Computed values

crystal; symmetry; system; method; remark; result; experiment
delta-WN; P-6m2; -; r2SCAN; -; ΔE_f -0.16 eV atom⁻¹; formation enthalpy -24.5 kJ/mol, or -0.127 eV/atom (δ, WC-type, 298 K)
TiO2(B); C2/m; -; PBE; -; calculated bandgap 2.76 eV; band gap 3.0 eV (TiO2 (B), n-type)
SnPtSe2S2; -; sheet, +4.5% biaxial strain in its plane; PBE; -; "E(ε) − E(0) 43.36 meV atom⁻¹; mean in-plane 2D stress (positive = tensile) 3.517 N/m"; -
LiC; #71; -2.25% equibiaxial strain in (100); PBE; -; atomic volume 11.3 Å^3/atom; unstrained LiC (Immm): volume 11.99 Å³/atom (diffraction)
Cr2Cu2PAs; #99; -; PET-OMat-S (machine-learned potential); without LO-TO splitting; highest Γ-point phonon frequency 354 cm⁻¹; -
Ga4Mn; #229; -; MACE-MPA-0 (machine-learned potential); -; atomic volume 17.9 Å^3/atom; -
ScGe2SbS5; -; isolated sheet; LDA; doubtful; ionization potential 6.67 eV; -
Al4YPr; #216; -2% equibiaxial strain in (001); PBE; -; mean in-plane normal stress in the tension-positive convention -3.635 GPa; -
CdMgSn2O6; R3; -; PBE; -; wavenumber of the lowest-lying optical phonon at the Brillouin zone centre (negative if imaginary) 109.6 cm⁻¹; -
AlY4N5; #166; -; optB88-vdW; -; conduction-band effective mass 0.22 m0; -
As; #221; -; r2SCAN; -; "near-Fermi-level density of states (DOS, window half-width ≈ 0.2 eV) 0.399 states/eV per atom; Fermi-surface average of v_F 16.43 10⁵ m/s"; -
α-Ti; P63/mmc; -; PBE; -; "near-Fermi-level density of states (DOS, window half-width ≈ 0.2 eV) 1.050 states/eV per atom; Fermi-surface average of v_F 2.780 10⁵ m/s; isotropically averaged Drude plasma energy 3.931 eV; free-carrier plasma energy in the ab plane 3.898 eV; Drude plasma frequency for light polarized along c 3.997 eV; mean ρ_0 × λ over crystal directions 11.45 10⁻¹⁶ Ω m²"; plasma energy 2.52 eV (Drude fit by eye to infrared optical constants)
cubic AlAs; -; -3% equibiaxial strain in (110); GFN1-xTB (tight binding); -; "E(ε) − E(0) 14.35 meV atom⁻¹; mean in-plane normal stress in the tension-positive convention -3.457 GPa"; -
Al2SeS; P21/m; -; PBE+D2; doubtful: it includes the strain energy of another functional's geometry; ΔE_f -0.74 eV atom⁻¹; -
Al3P2As; #9; -; PET-OMat-S (machine-learned potential); -; "Hill shear modulus 44.13 GPa; Hill-averaged Young's modulus 111.2 GPa; max. Γ phonon freq. (computed cell) 421.8 cm⁻¹; ΔE relative to the Imm2 configuration -0.448 meV atom⁻¹"; -
Si3Ge2Sn; P3m1; +0.5% biaxial strain in the (0001) plane; GFN1-xTB (tight binding); -; "E(ε) − E(0) 0.494 meV atom⁻¹; mean in-plane normal stress in the tension-positive convention 0.657 GPa"; -
Ni5CoO6; #164; +1.2% equibiaxial strain in (0001); rigid-ion Morse (force field); -; "E(ε) − E(0) 3.057 meV atom⁻¹; mean in-plane normal stress in the tension-positive convention 4.326 GPa"; -
Al3YLa2O9; #65; -; LDA; doubtful: it includes the strain energy of another functional's geometry; ΔE_f -3.65 eV atom⁻¹; -
ordered Hg0.5Zn0.5Al3; #123; +2.4% equibiaxial strain in (110); PBE+D3(BJ); -; near-Fermi-level density of states (DOS, window half-width ≈ 0.2 eV) 0.373 states/eV per atom; -
BiSbS2; #156; biaxially strained by +3.6% in the (0001) plane, cell otherwise fixed; PET-OMat-S+D3(BJ) (machine-learned potential); -; "E(ε) − E(0) 21.67 meV atom⁻¹; mean in-plane normal stress in the tension-positive convention 3.411 GPa"; -
rhombohedral perovskite NbKO3; -; -; r2SCAN; doubtful: it includes the strain energy of another functional's geometry; relative total energy (Pm-3m phase taken as zero) -14.80 meV atom⁻¹; -
ordered Ta0.5Nb0.5P; #44; -; PET-MAD-S 1.6 (machine-learned potential); -; atomic volume 15.8 Å^3/atom; -
GaIn2N2Sb; #156; -; HSE06; -; calculated bandgap 0.00 eV; -
Ta2Co; #225; fixed CoCu2 cell; PBE; -; "near-Fermi-level density of states (DOS, window half-width ≈ 0.2 eV) 1.201 states/eV per atom; Fermi-surface average of v_F 3.842 10⁵ m/s; maximum local spin moment 0.000 Bohr magnetons"; -
Sc2InHf2N5; R-3m; +1% uniaxial strain along [11-20]; PBE; -; "E(ε) − E(0) 1.199 meV atom⁻¹; uniaxial stress (tension positive) 3.046 GPa"; -
PtSe2; -; sheet; HSE06@PBE; -; E_vac − E_CBM 4.25 eV; -
Al3BN4; #215; -; PBE+D3(BJ); -; ⟨ε_∞⟩ 4.859; -
WTi; #221; biaxially strained by +1% in the (001) plane, cell otherwise fixed; EAM (force field); -; wavenumber of the lowest-lying optical phonon at the Brillouin zone centre (negative if imaginary) 240.2 cm⁻¹; -
Zn2PI; #156; -; LDA; -; "hole effective mass (harmonic mean over directions) 0.242 m0; Hill shear modulus 17.22 GPa; Hill-averaged Young's modulus 45.56 GPa; C11 101.9 GPa; C12 46.03 GPa"; -
TiZrSr2O6; #123; -; PBE; doubtful; ΔE_f -3.20 eV atom⁻¹; -
Si4CSn3; #6; -; PBEsol; -; atomic volume 21.6 Å^3/atom; -
CrWO6; #11; -; rev-vdW-DF2; -; conduction-band effective mass 1.20 m0; -